When Rb₃Ti₃O(PO₄)₃(P₂O₇) [Pca2₁] is calculated with GGA-PBEsol, the formation energy per atom is -2.6 eV/atom. When AuCu3-type YbIn₃ is calculated with BLYP, the formation energy per atom is -0.3 eV/atom. When Gd₄GaSbS₉ [Aea2] is calculated with GGA-PBE, the formation energy per atom is -1.6 eV/atom. When BaZrO3 (Pm-3m) is measured, the formation enthalpy is -1779.5 kJ/mol (298 K). We ran rVV10 on cubic barium zirconate and found that its formation energy per atom is -3.5 eV/atom. We ran rVV10 on Mn₃Ta₂O₈ [I4₁/a] and found that its formation energy per atom is -2.3 eV/atom. When RbPSe₆ [Pca2₁] is calculated with GGA-PBEsol, the formation energy per atom is -0.3 eV/atom. When Heusler Pd₂TiIn is calculated with GGA-PBE, the formation energy per atom is -0.6 eV/atom. Experiment gives NbB2 (P6/mmm) a formation enthalpy of -251 kJ/mol. When AlB2-type niobium diboride [P6/mmm] is calculated with B3LYP, the formation energy per atom is -0.7 eV/atom. When Eu3S4 [I-43d] is calculated with HSE06, the formation energy per atom is -1.9 eV/atom. When M-type hexaferrite BaFe₁₂O₁₉ is calculated with HSE06+D3 (remark: D3 may have made this false), the formation energy per atom is -1.9 eV/atom. We ran revPBE+D3 on orthorhombic ruthenium sesquisilicide and found that its formation energy per atom is -0.8 eV/atom. In the lab, CrCl2 (Pnnm) shows a formation enthalpy of -395.4 kJ/mol (orthorhombic, 298 K). We ran PBE+D3 on chromium(II) chloride (CrCl₂) [Pnnm] (remark: D3 may have made this false) and found that its formation energy per atom is -1.1 eV/atom. When BaV₂O₅(SeO₃) [Pnma] is calculated with r²SCAN0, the formation energy per atom is -2.3 eV/atom. When B19 MoPt is calculated with BEEF-vdW, the formation energy per atom is -0.3 eV/atom. We ran vdW-DF2 on ErBiW2O9 [Pnma] and found that its formation energy per atom is -2.7 eV/atom. As measured, RuGa (Pm-3m) has a formation enthalpy of -70.8 kJ/mol (give or take 0.024, by direct synthesis calorimetry). We ran MACE-MPA-0 (a learned potential that was trained on PBE), at its own relaxed structure and not DFT's on B2 RuGa [Pm-3m] and found that its formation energy per atom is -0.3 eV/atom. When CrF2 (P21/c) is measured, the formation enthalpy is -778.2 kJ/mol (298 K). When chromium(II) fluoride (CrF₂) [P2₁/c] is calculated with r²SCAN+rVV10, the formation energy per atom is -2.7 eV/atom. When Cu3Mg(OH)6Cl2 [P-3m1] is calculated with HSEsol, the formation energy per atom is -1.2 eV/atom. Experimentally, CaMg2 (P63/mmc) has a formation enthalpy of -39.42 kJ/mol (acid solution calorimetry). When CaMg₂ [P6₃/mmc] is calculated with vdW-DF2, the formation energy per atom is -0.1 eV/atom. We ran LDA on Y5Si3 [P63/mcm] and found that its formation energy per atom is -0.8 eV/atom. Measurements on Sc2Co (I4/mcm) find a formation enthalpy of -80.2 kJ/mol (give or take 0.02, by direct synthesis calorimetry). When Sc2Co [I4/mcm] is calculated with r²SCAN+rVV10, the formation energy per atom is -0.1 eV/atom. Experimentally, GaTe (C2/m) has a formation enthalpy of -78 kJ/mol, or -0.40421 eV/atom (298 K, calorimetry). We ran OFR2 on monoclinic gallium telluride and found that its formation energy per atom is -0.4 eV/atom. We ran GGA-PBE on Ba₅Nb₄O₁₅ [P-3m1] and found that its formation energy per atom is -2.9 eV/atom. When B19 TiPd is calculated with GGA-PBEsol, the formation energy per atom is -0.6 eV/atom. Measurements on CuS (P63/mmc) find a formation enthalpy of -53 kJ/mol, or -0.275 eV/atom (hexagonal). We ran GGA-PBEsol on hexagonal copper(II) sulfide and found that its formation energy per atom is -0.2 eV/atom. We ran optB86b-vdW on Ca4GdO(BO3)3 [Cm] and found that its formation energy per atom is -3.2 eV/atom. Experimentally, USi2 (I41/amd) has a formation enthalpy of -128.1 kJ/mol, or -0.4425 eV/atom (tellurium reaction calorimetry). We ran MS2 on ThSi2-type uranium disilicide and found that its formation energy per atom is -0.1 eV/atom. We ran RPBE on Zn2P2S6 [C2/m] and found that its formation energy per atom is -0.4 eV/atom. Experimentally, NiTe2 (P-3m1) has a formation enthalpy of -21 kcal/mol (298 K). When 1T-nickel ditelluride is calculated with r²SCAN, the formation energy per atom is -0.2 eV/atom. We ran PBE+D3 on CsMnBr3 [P63/mmc] and found that its formation energy per atom is -1.3 eV/atom. Experiment gives FeCr2O4 (Fd-3m) a formation enthalpy of -1444.7 kJ/mol (chromite, 298 K). We ran vdW-DF3-opt2 on spinel iron chromite and found that its formation energy per atom is -1.9 eV/atom. When LiSrAlF6 [P-31c] is calculated with r²SCAN+rVV10, the formation energy per atom is -3.9 eV/atom.